Within HSE06+D3(BJ), Hf1 S4 Sn1 [R3m, rhombohedral] is found to have an energy of formation of -1.0 eV/atom. Within hybrid DFT (HSE06), Al1 Au1 S1 Se1 [I2_12_12_1, orthorhombic] is found to have an energy of formation of -0.6 eV/atom. Au1 Y3 Zn2 [P4/mmm, tetragonal] was studied in hybrid DFT (HSE06), where its bulk modulus equals 69 GPa. Within vdW-DF2, TiPd2 [I4/mmm] (+3% uniaxial strain along [100]) (remark: without LO-TO splitting) is found to have a top optical phonon of 188 cm-1. Within hybrid DFT (HSE06), Ge1 H2 Rb1 [C2, monoclinic] is found to have a calculated band gap of 2.6 eV. Au1 Rh1 Sn2 [P-3m1, trigonal] was studied in HSE12 (remark: doubtful), where its mean Fermi velocity equals 11.41 10⁵ m/s. Within rev-vdW-DF2, ordered HfS1.5Te0.5 [P3m1, trigonal] (remark: without LO-TO splitting) is found to have a top optical phonon of 319 cm-1. dicalcium germanide [Fm-3m, cubic] was studied in DFT (r2SCAN), where its volume equals 31 Å³/atom. In experiments on Ca2Ge (P63mc), the volume is 31.39 Å³/atom (diffraction). Within hybrid DFT (HSE06), Al1 Ca1 Ga3 O7 [P1, triclinic] (under uniaxial strain of +2% in the [010] direction, other dimensions fixed) is found to have a calculated band gap of 4.6 eV. Se1 Zr2 [P6_3/mmc, hexagonal] (+1.5% isotropic strain within the (11-20) plane) was studied in hybrid DFT (HSE06), where its density of states within about 0.2 eV of the Fermi level equals 0.422 states/eV per atom, its energy relative to the unstrained cell equals 6.381 meV/atom and its mean in-plane stress, positive in tension equals 3.295 GPa. Within hybrid DFT (HSE06), PZT 50/50 [Cm, monoclinic] (-4.5% isotropic strain within the (010) plane) is found to have a calculated band gap of 3.2 eV. Ca3 N6 W2 [I4/mmm, tetragonal] (-3.6% isotropic strain within the (001) plane) was studied in hybrid DFT (HSE06), where its calculated band gap equals 0.0 eV. ammonium bromide [Imm2, orthorhombic] was studied in DFT-PBEsol (remark: doubtful: it relaxed to a cell whose proportions differ from the given one's by over 8%), where its mean electronic relative permittivity equals 2.505 and its long-wavelength refractive index (mean over directions) equals 1.583. Measurements on NH4Br (cubic, Pm-3m) find a refractive index of 1.712 (at 589 nm, 298 K). Measurements on NH4Br (solid, Pm-3m) find an electronic permittivity of 2.9. Bi1 In2 Sb1 [P-4m2, tetragonal] was studied in DFT (r2SCAN), where its lattice constant a equals 4.701 Å, its lattice constant c equals 6.674 Å, its density equals 6.310 g/cm³, its mean distance to the nearest neighbour equals 2.870 Å and its mean distance from In to its 4 nearest neighbours equals 2.883 Å. tungsten trioxide [Pnma, orthorhombic] was studied in DFT (r2SCAN), where its calculated smallest direct gap equals 1.305 eV. In the lab, WO3 (P21/c) shows a smallest direct gap of 3.5 eV (direct optical gap, photoelectrochemical). Within DFT (LDA), Al1 Hf1 Ir1 Mg1 [F-43m, cubic] (remark: without LO-TO splitting) is found to have a top optical phonon of 354 cm-1.